Computed values

Task: estimate the PET-OMat-S+D3(BJ) (machine-learned potential) result for orthorhombic Ta2O5 [Cmmm] (+1% biaxial strain in the (100) plane).
Answer: energy difference ΔE with respect to the unstrained lattice 4.079 meV per atom and ⟨σ_∥⟩ (tension positive) 4.601 GPa

Task: estimate the PBEsol result for trigonal CsRbPb2Sn2O7 [P3] (+1% uniaxial strain along [1-100]) (remark: doubtful: the cells may differ in a second way, such as a distortion that only some of them made, so their differences needn't come from the stated change).
Answer: computed E_g^dir 2.777 eV

Task: estimate the GFN1-xTB (tight binding) result for monoclinic NbTi3O8 [P2/m].
Answer: average volume per atom 9 A^3/atom

Q: What does LDA give for cubic GeSiO4 [F-43m]?
A: The bulk modulus is 134 GPa.

Task: estimate the PBEsol result for rhombohedral PbSiO3 [R32].
Answer: average volume per atom 12 A^3/atom
Measurements on PbSiO3 (P2/c) find a volume of 14.93 Å³/atom (diffraction).

Q: What does GW (G₀W₀@PBE) give for wurtzite AlSb [P6_3mc]?
A: The computed band gap is 1.7 eV.
Measurements on AlSb (F-43m) find a band gap of 1.63 eV (300 K).

Task: estimate the PBE+D3(BJ) result for rhombohedral BiSb3Te6 [R3m] (+0.5% biaxial strain in the (0001) plane).
Answer: average volume per atom 32 A^3/atom

Q: What does PW91 give for trigonal Bi6Te5Se [P3m1] (+1% uniaxial strain along [1-100]) (remark: doubtful: the gap is so narrow that the bands may be crossed or inverted)?
A: The computed band gap is 0.1 eV.

Task: estimate the BLYP result for orthorhombic MgMn2Se3 [Cmcm] (+3% biaxial strain in the (001) plane).
Answer: maximum spin magnetic moment on a single atom 4.150 μB

Task: estimate the HSE03 result for orthorhombic W2MoSi6 [C222] (remark: doubtful: the step to a band edge, which was taken from another method's bands, may not hold here).
Answer: computed band gap 0.2 eV

Q: What does LDA give for zincblende MgS?
A: The Poisson's ratio (Hill) is 0.364, the isotropic aggregate V_P is 6.264 km/s, the shear sound speed (polycrystalline) is 2.896 km/s and the θ_D from elastic constants is 344.1 K.

Task: estimate the PBE+D3(BJ) result for WMoS4 [Cm] (-3.6% biaxial strain in the (100) plane).
Answer: computed band gap 1.0 eV
In experiments on unstrained WMoS4 (alloy, P63/mmc), the band gap is 1.4 eV (photoluminescence at ambient conditions).

Q: What does LDA give for hexagonal In2SeS [P-6m2]?
A: The bulk modulus is 35 GPa.

Task: estimate the LDA result for Al2Ga2SiO8 [C2/m] (-0.8% uniaxial strain along [100]).
Answer: directional harmonic mean hole mass ⟨1/m_h*⟩⁻¹ 3.024 m0

Q: What does SCAN give for hexagonal TaVN2 [P-6m2] (at 3 GPa)?
A: The computed band gap is 0.0 eV.

Task: estimate the PBEsol result for rhombohedral Zr5Al2C3 [R-3m].
Answer: average volume per atom 16 A^3/atom

Q: What does PBE give for cubic Y4MgZnSe8 [F-43m]?
A: The lattice parameter a is 11.61 Å, the D_calc is 4.577 g/cc, the average nearest-neighbor distance is 2.654 Å, the shortest Mg–neighbor distance in the first coordination shell is 2.603 Å and the longest Mg bond length in the first coordination shell is 2.603 Å.

Q: What does PBE+D4 give for trigonal Ga2PAs [P3m1]?
A: The average volume per atom is 22 A^3/atom.

Q: What does PBEsol give for orthorhombic GaAl2N3 [Cmc2_1] (-0.8% biaxial strain in the (001) plane)?
A: The lowest ω_opt(Γ) (< 0 if imaginary) is 132.8 cm⁻¹ and the direction-averaged optical dielectric constant is 4.932.

Task: estimate the PBE result for orthorhombic Mn5NiSnGe [Amm2] (-1.5% uniaxial strain along [001]).
Answer: average DOS within approximately ±0.2 eV of the Fermi level 0.819 states/eV per atom, spin polarization around the Fermi energy 9.03 %, maximum spin magnetic moment on a single atom 2.006 μB, energy difference ΔE with respect to the unstrained lattice 2.046 meV per atom and axial stress under uniaxial loading (tensile positive) -3.317 GPa

Task: estimate the r²SCAN+rVV10 result for WMoSe2Te2 [P3m1] (remark: doubtful: it includes the strain energy of another functional's geometry).
Answer: formation energy -0.4 eV per atom

Q: What does PBE0@PBE give for a 2D sheet of InS (on the lattice of InSe)?
A: The ionization potential is 7.0 eV.

Q: What does PET-OMat-S (machine-learned potential) give for orthorhombic Al4PAs2Sb [Amm2] (remark: without LO-TO splitting)?
A: The highest-frequency Γ mode without LO–TO splitting is 380 cm⁻¹.

Task: estimate the PBEsol result for trigonal WSiC2 [P3m1] (at 4 GPa).
Answer: average DOS within approximately ±0.4 eV of the Fermi level 0.329 states/eV per atom